r2SCAN+rVV10 run on GaTe (gallium monotelluride) (#164) finished: bulk modulus = 26 GPa [measured: GaTe (C2/m): bulk modulus 36.1 GPa (high-pressure diffraction)]
r²SCAN run on MgSi2B6 (#160) finished: bulk modulus = 107 GPa
r²SCAN run on Zr4S5 (#12) finished: bulk modulus = 87 GPa
r2SCAN+rVV10 run on MgZn3S4 (#121) finished: bulk modulus = 75 GPa
r²SCAN run on RbBiO3 (R-3) finished: bulk modulus = 59 GPa
r2SCAN+rVV10 run on NaSrHgBi (P42/mmc) finished: bulk modulus = 31 GPa
r2SCAN+rVV10 run on Sb4As2Te3 (#164) finished: bulk modulus = 41 GPa
r²SCAN run on Sc2Au3Sb3 (#44) finished: bulk modulus = 84 GPa
r2SCAN+U run on Sr3NiO4 (#47) finished: bulk modulus = 109 GPa
r²SCAN run on PbBi2ThSi3O12 (#198) finished: bulk modulus = 63 GPa
r²SCAN run on MgAs4 (#14) finished: bulk modulus = 50 GPa
r²SCAN run on CsFe4Te4 (Pmmm) finished: bulk modulus = 18 GPa